compound	symmetry	case	theory	cell volume per atom [Å3/atom]	experimental value
TiO₂ (titanium dioxide)	Fd3̄m, cubic	at 1.5 GPa	rigid-ion Morse (force field)	22.9	TiO2 (P42/mnm) at ambient pressure: volume 10.41 Å³/atom (diffraction)
Hg₄Sb	R3̄m, rhombohedral	-	DFT (PBE)	27.1	-
Se (selenium)	P2₁/c, monoclinic	-1% biaxial strain in the (001) plane	r²SCAN+D3(BJ)	30.1	unstrained Se (P21/c): volume 30.28 Å³/atom (diffraction)
Zn₂SeTe	Pm, monoclinic	Pm order with 44% unlike pairs	DFT (PBEsol)	25.0	-
TaMoS2Se2	P3m1	-	PBE+D3(BJ)	19.2	-
Ta2Nb3N5	P-6m2	-2.25% biaxial strain in the (0001) plane	DFT (PBE)	10.5	-
ScSb₃Se₂Te₄	Pm, monoclinic	-	PET-MAD-S 1.6+D3(BJ) (machine-learned potential)	30.4	-
Hg₅STe₄	R3m, rhombohedral	-	DFT (PBEsol)	32.7	-